DFT results

crystal & symmetry & system & theory & remark & result & observed \\
\hline
tetragonal ordered W$_{0.5}$Mo$_{0.5}$O$_{3}$ & P4cc, no. 103 & -0.5% biaxial strain in the (100) plane & CHGNet 0.3.0 (machine-learned potential) & without LO-TO splitting & highest optical phonon frequency at Γ 994 cm^-1 & - \\
trigonal Ag1 Co2 Ni1 & P3m1, no. 156 & +0.5% uniaxial strain along [0001] & PET-OMat-S (machine-learned potential) & - & V/N 13 Å3/atom & - \\
Au & Fm-3m & at 7.5 GPa & DFT-PBEsol & - & a-axis length 4.030 angstrom; density 19.98 g/cc; average nearest-neighbour interatomic distance 2.850 angstrom; shortest Au nearest-neighbour distance 2.850 angstrom; first-shell Au bond distance (max.) 2.850 angstrom; volumetric strain -3.739 % & Au (ccp, Fm-3m) at ambient pressure: density = 19.32 g/cm³ (293 K); Au (fcc, Fm-3m) at ambient pressure: a = 4.08 Å \\
hexagonal Al2 I1 N1 & P$\bar{6}$m2, no. 187 & on the lattice of Ga2NI & vdW-DF & - & calculated band gap 0.0 eV & - \\
rhombohedral lutetium chromite & R$\bar{3}$c, no. 167 & - & DFT-HSE06 & - & magnetization M 0.0 μB per atom & - \\
NbTaC2 & P4/mmm & on the lattice of VTaC2 & DFT (LDA) & - & electronic density of states near the Fermi level (within about 0.2 eV) 0.296 states/eV per atom; average electron speed at the Fermi level 9.272 10⁵ m/s & - \\
O6 S1 Sn3 & - & 2D slab, on the lattice of Pb3SO6 & PBE0@PBE & - & calculated band gap 3.7 eV & - \\
tetragonal Mo1 Ru1 & P4/mmm, no. 123 & - & DFT-PBE & - & V/N 15 Å3/atom & - \\
monoclinic Ag2 H2 O1 Se1 & Pm, no. 6 & - & mBJ & - & harmonic average of the effective mass of holes over crystal directions 0.684 mₑ & - \\
orthorhombic Co3 Ni1 Si8 & Cmmm, no. 65 & -3% biaxial strain in the (001) plane & DFT-PBE & - & calculated band gap 0.0 eV & - \\
AuAlGa & F-43m & - & DFT (LDA) & - & calculated band gap 0.0 eV & - \\
orthorhombic Bi1 Sb3 Se2 Te4 & Imm2, no. 44 & - & DFT-r2SCAN & - & electronic density of states near the Fermi level (within about 0.2 eV) 0.575 states/eV per atom & - \\
LaMg3 & Fm-3m & - & SevenNet-0 (machine-learned potential) & - & V/N 26 Å3/atom & volume = 26.29 Å³/atom (diffraction) \\
rhombohedral ordered Cd$_{0.5}$Hg$_{0.5}$S$_{0.5}$Se$_{0.5}$ & R3m, no. 160 & - & PET-MAD-S 1.6 (machine-learned potential) & - & lowest optical-branch frequency at the BZ center (negative for an imaginary mode) 25.42 cm^-1 & - \\
tetragonal copper dichloride & P4/mmm, no. 123 & - & PBE+D3(BJ) & doubtful & electronic density of states near the Fermi level (within about 0.2 eV) 0.561 states/eV per atom & - \\
tetragonal H4 K4 Ni1 Pt1 & P4/mmm, no. 123 & - & DFT-PBEsol & - & V/N 19 Å3/atom & - \\
15R-ZnS & R3m & started as R3m (form 2) & PW91 & doubtful: it includes the strain energy of another functional's geometry & formation energy -0.8 eV atom⁻¹ & ZnS (phase not stated): formation enthalpy = -206 kJ/mol, or -1.07 eV/atom (298 K) \\
orthorhombic Al1 As1 P1 Tl1 & Pmm2, no. 25 & - & DFT-PBEsol & - & polycrystalline shear modulus in the Voigt-Reuss-Hill approximation 31.15 GPa; VRH-averaged elastic modulus E 80.29 GPa; VRH Poisson's ratio 0.289; longitudinal sound speed in the polycrystalline material 4.306 km s⁻¹; polycrystalline transverse sound velocity 2.347 km s⁻¹; Debye temperature from elastic wave velocities 267.4 K & - \\
monoclinic O7 Sc1 Si2 Y1 & C2, no. 5 & - & DFT-r2SCAN & - & avg. NN distance at the Sc site (6 neighbors) 2.126 angstrom & - \\
Sr2ScNbO6 & Amm2 & +3% biaxial strain in the (010) plane, other dimensions held & WC & - & energy relative to the unstrained structure 23.01 meV per atom; average in-plane stress (tensile positive) 8.374 GPa & - \\
Pb2TiSnO6 & P4mm & - & rVV10 & - & elastic modulus C$_{13}$ 67.42 GPa; elastic modulus C$_{33}$ 52.10 GPa; elastic modulus C$_{44}$ 38.11 GPa; VRH Poisson's ratio 0.292 & - \\
2H-carborundum & P6$_{3}$mc, no. 186 & +1.5% biaxial strain in the (10-10) plane & DFT-PBEsol & - & V/N 11 Å3/atom & unstrained SiC (P63mc): volume = 10.34 Å³/atom (diffraction) \\
orthorhombic ordered Si$_{0.5}$Ge$_{0.5}$ & Pmm2, no. 25 & - & DFT-PBE & - & polycrystalline shear modulus in the Voigt-Reuss-Hill approximation 55.21 GPa; VRH-averaged elastic modulus E 133.0 GPa & - \\
monoclinic ordered In$_{0.5}$GaAl$_{0.5}$O$_{3}$ & Cm, no. 8 & +2% biaxial strain in the (010) plane, other dimensions held & revPBE+D3(BJ) & - & calculated band gap 1.9 eV & - \\
tetragonal titanium orthosilicate & I$\bar{4}$, no. 82 & -0.5% biaxial strain in the (110) plane & rigid-ion Morse (force field) & - & energy relative to the unstrained structure 0.279 meV per atom; average in-plane stress (tensile positive) -0.445 GPa & - \\
monoclinic ordered Sc$_{0.25}$In$_{0.25}$Al$_{0.5}$N & Pm, no. 6 & - & PW91 & - & V/N 13 Å3/atom & - \\
SnSiO4 & P-3m1 & - & MACE-MPA-0+D3(BJ) (machine-learned potential) & - & V/N 22 Å3/atom & - \\
rhombohedral Al1 Ga1 O4 Zn1 & R3m, no. 160 & - & DFT-PBEsol & - & V/N 10 Å3/atom & - \\
monoclinic ordered Zr$_{0.5}$Ti$_{0.5}$O$_{2}$ & Pc, no. 7 & - & DFT-PBE & - & lowest optical-branch frequency at the BZ center (negative for an imaginary mode) 135.5 cm^-1; mean high-frequency relative permittivity 6.083; orientationally averaged refractive index in the long-wavelength limit 2.466 & Zr0.5Ti0.5O2 (Pbcn): refractive index = 2.2 (film, at 500 nm) \\
tetragonal B4 Co1 Ir10 Mg4 Ni1 & P4/m, no. 83 & - & MACE-MPA-0 (machine-learned potential) & - & V/N 13 Å3/atom & - \\
HfVO4 & I-4m2 & -2% biaxial strain in the (001) plane & DFT-PBE & doubtful: the differences between the cells may be largely numerical noise or rounding & electronic density of states near the Fermi level (within about 0.2 eV) 0.577 states/eV per atom & - \\
rhombohedral ordered RuGe$_{0.25}$Si$_{0.75}$ & R3, no. 146 & +1.5% biaxial strain in the (0001) plane & DFT-r2SCAN & - & a-axis length 6.785 angstrom; unit cell dimension c 8.222 angstrom; density 8.528 g/cc; average nearest-neighbour interatomic distance 2.407 angstrom; shortest Si nearest-neighbour distance 2.405 angstrom; first-shell Si bond distance (max.) 3.002 angstrom & - \\